| crystal | space group | case | functional | remark | result | experimental value |
|---|---|---|---|---|---|---|
| monoclinic RbAsI$_{4}$O$_{12}$ | C2, No. 5 | - | MACE-MPA-0 (machine-learned potential) | without LO-TO splitting | highest zone-center phonon 776 cm-1 | - |
| trigonal In$_{4}$Al$_{2}$P$_{5}$As | P3m1, No. 156 | (0001) biaxial strain, ε = +0.8% | hybrid DFT (HSE06) | - | volume 24.5 Å³/atom | - |
| Cs2AlGaC4O12 | P-1 | -1% uniaxial strain along [100] | DFT (PBEsol) | - | theoretical smallest direct gap 4.146 eV | - |
| SrSiNbVO8 | P3 | - | DFT (PBEsol) | doubtful | electron effective mass 4.05 m_e | - |
| rhombohedral La$_{4}$Sn$_{3}$ | R-3, No. 148 | - | hybrid DFT (HSE06) | - | volume 33.9 Å³/atom | - |
| trigonal In$_{4}$Al$_{2}$N$_{5}$P | P3m1, No. 156 | - | HSE12 | - | density of states within about 0.4 eV of the Fermi level 0.039 states/eV per atom | - |
| C7H8N2O2 | Cc | - | HSEsol | - | theoretical band gap 2.73 eV | optical gap 2.49 eV (powder, diffuse reflectance) |
| Sc4AsTe4 | C2/m | - | DFT (r2SCAN) | - | formation energy -1.49 eV/atom | - |